According to PBEsol, RhCo2 [C2/m] (-2% uniaxial strain along [010]) has a mean atomic volume of 11.5 Å3/atom.
At the PBE0@PBE level, a 2D sheet of ordered Sn0.5Ge0.5HfO3 (+1% biaxial strain in its plane) shows a calculated E_g^dir of 5.405 eV.
At the Stillinger-Weber (force field) level, ordered Hg0.25Zn0.75Se0.5Te0.5 [Pmm2] (+1% uniaxial strain along [100]) shows a ΔE vs. the undeformed cell of 0.521 meV per atom and a uniaxial tensile stress (negative in compression) of 0.614 GPa.
At the PBEsol level, NaIO2F2 [Cmcm] (-1.2% biaxial strain in the (010) plane) shows an a of 6.995 Å, a b-axis length of 7.382 Å, a lattice parameter c of 7.082 Å, a density ρ of 3.993 g/cm3, a mean nearest-neighbour distance of 1.965 Å and a minimum distance from Na to its nearest neighbors of 2.302 Å. Experimentally, NaIO2F2 (Cmcm) has a = 6.929 Å (on the paper's own axes).
According to LDA, Cu3PS4 [Pc] has an electronic density of states near the Fermi level (within about 0.4 eV) of 0.472 states/eV per atom.
At the r2SCAN+rVV10 level, HfTi2MoO8 [Imm2] (remark: doubtful: it includes the strain energy of another functional's geometry) shows a formation enthalpy of -3.19 eV per atom.
According to PBE0@PBE, rhombohedral Ba2BiTaO6 (-1% uniaxial strain along [0001]) has a calculated E_g^dir of 4.324 eV. In experiments on Ba2BiTaO6 (R-3), the band gap is 3.2 eV (film, 40 nm, optical absorption).
According to r2SCAN, CuScNF [P3m1] has a formation enthalpy of -1.61 eV per atom.